How well do first-principles methods describe TlSb (Pm-3m)?

Volume: calculated: LDA 26.69 Å³/atom; r²SCAN+rVV10 28.29 Å³/atom | measured: 28.76 Å³/atom (diffraction)